First-principles data

Within MACE-MPA-0 (machine-learned potential), RuFeCoSi (ruthenium iron cobalt silicide) (space group F4̄3m) is found to have a volume of 12.2 Å³/atom.
half-Heusler niobium iron antimonide was studied in r2SCAN+rVV10, where its volume equals 17.2 Å³/atom.
Within r²SCAN, the (112̄0) surface of ordered Sr₀.₂Ca₀.₈S (space group R3̄m) (6.1 Å thick film) is found to have a calculated smallest direct gap of 1.873 eV.
Within GGA-PBEsol, the (112̄0) surface of AlBN₂ (space group R3m) (5.7 Å thick film) (remark: doubtful: the cells may differ in a second way, such as a distortion that only some of them made, so their differences needn't come from the stated change) is found to have a surface energy of 0.95 J/m2.
The (110) surface of half-Heusler BiNiMg (8.9 Å thick film) was studied in GGA-PBE, where its mean distance to the nearest neighbour equals 2.625 Å, its distance between the film's outermost nuclei equals 6.883 Å and its shortest distance between two atoms equals 2.533 Å.
Within GGA-PBE, the (001) surface of KFeSe2 (space group C2/c) (5.2 Å film) (remark: not the ground state; doubtful: the gap is so narrow that the bands may be crossed or inverted) is found to have a calculated band gap of 0.03 eV.
Measurements on NbS2 (phase not stated) find a formation enthalpy of -356 kJ/mol (298.15 K). 3R-niobium disulfide was studied in DFT-LDA (remark: doubtful: it includes the strain energy of another functional's geometry), where its energy of formation equals -1.24 eV/atom.
Within rSCAN, the (112̄0) surface of ordered CdS₀.₅Te₀.₅ (space group R3m) (4.4 Å thick film) is found to have an ionization energy of 6.00 eV.
A 2D sheet of SnGeS₂Se₂ (space group Pm) (2 ML) was studied in PBE0@PBE, where its calculated band gap equals 1.50 eV.
Hf2ReIr (space group Fm-3m) was studied in GGA-PBEsol, where its density of states within about 0.4 eV of the Fermi level equals 0.237 states/eV per atom.
L10 NiCu (space group P4/mmm) was studied in GGA-PBEsol, where its lattice constant a equals 2.467 Å, its lattice constant c equals 3.548 Å, its density equals 9.404 g/cm³, its mean distance to the nearest neighbour equals 2.467 Å and its shortest distance between two atoms equals 2.467 Å.
ordered SnS₀.₅Se₀.₅ (space group P2₁/m) was studied in rev-vdW-DF2, where its mean electron mass equals 0.21 m_e.
The (100) surface of Si2CGe (space group Pmn21) (6.7 Å film) was studied in GGA-PBE, where its ionization energy equals 4.96 eV.
NiCoGeSi₃ (space group R3m) was studied in SevenNet-0 (machine-learned potential), where its energy of formation equals -0.38 eV/atom.
The (101) surface of L10 NiFe (space group P4/mmm) (6.1 Å film) was studied in GGA-PBE, where its net moment equals 1.72 μB/atom.
Within GGA-PBE, the (110) surface of zinc-blende Si₀.₅Sn₀.₅ (8.6 Å thick hydrogen-passivated film) is found to have an electron affinity of 3.47 eV.
Within r2SCAN+D3(BJ), the Sb_{Mo} defect (site 2 of 2) in MoWS₂Se₂ (space group Pm) (substitution level 1/4) (remark: doubtful) is found to have a net spin moment of the cell of 1 μB.
In experiments on ZrS2 (P-3m1), the band gap is 1.68 eV (n-type). Within GGA-PBE, zirconium disulfide (space group P2₁/c) is found to have a calculated band gap of 0.56 eV.
In experiments on YAlO3 (P63/mmc), the volume is 12.34 Å³/atom (diffraction). Within RPBE, yttrium orthoaluminate (space group R3̄c) is found to have a volume of 10.6 Å³/atom.
As measured, Bi2O3 (P21/c) has a formation enthalpy of -573.9 kJ/mol. α-bismuth oxide (space group P2₁/c) was studied in PBE+D4 (remark: doubtful: it includes the strain energy of another functional's geometry), where its energy of formation equals -1.35 eV/atom.
In the lab, CdTe (F-43m) shows a band gap of 1.44 eV (298 K). sphalerite-type cadmium telluride was studied in HSE, where its calculated band gap equals 1.62 eV.
The (101̄0) surface of Ga₅AlN₆ (gallium aluminum nitride) (space group P31m) (4.8 Å thick film) was studied in r²SCAN, where its calculated smallest direct gap equals 1.722 eV.
Within r2SCAN+rVV10, a 2D sheet of ordered Sn₀.₇₅Ge₀.₂₅Se (space group Cm) (1 layer thick) (remark: doubtful) is found to have an electron affinity of 3.72 eV.
Within GGA-PBE, the (010) surface of ordered Hf₀.₅Ti₀.₅O₂ (space group P2₁/m) (5.5 Å thick film) is found to have a mean distance to the nearest neighbour of 1.868 Å, a distance between the film's outermost nuclei of 4.859 Å and a shortest distance between two atoms of 1.792 Å.
The (112̄0) surface of Zn₃SeTe₂ (space group P3m1) (8.5 Å thick film) was studied in HSE06@PBE, where its calculated smallest direct gap equals 2.562 eV.
Within GGA-PBEsol, the (100) surface of ScAlO3 (space group C2/m) (18.5 Å film) is found to have a surface energy of 0.62 J/m2.
Within MACE-MPA-0 (machine-learned potential), a neutral O vacancy (next to 3 In and 1 Zn) in InScZnO4 (space group R3m) (28-atom cell, from the pure elements) is found to have a defect formation energy of 4.42 eV.
Within r²SCAN, a 2D sheet of Sn₃S₃TeSe₂ (remark: doubtful) is found to have an electron affinity of 5.58 eV.
Within LAK, the Fe_{Si} defect (site 4 of 4) in TiSiC₂ (space group P3m1) (substitution level 1/12) is found to have a net spin moment of the cell of 4 μB and a largest spin moment on one atom of 3.241 μB.
Within GGA-PBEsol, the (100) surface of V₂Nb₂CN₃ (space group Imm2) (4.3 Å thick film) is found to have a surface energy of 3.19 J/m2.
Within GGA-PBEsol, the (112̄0) surface of HgGeSb₂ (space group R3m) (4.5 Å thick film) is found to have a calculated smallest direct gap of 0.503 eV.
Within WC, the (100) surface of Mn₂Fe₂Co intermetallic (space group C2/m) (11.5 Å thick film) (remark: doubtful: it includes the strain energy of another functional's geometry) is found to have a surface energy of 3.34 J/m2.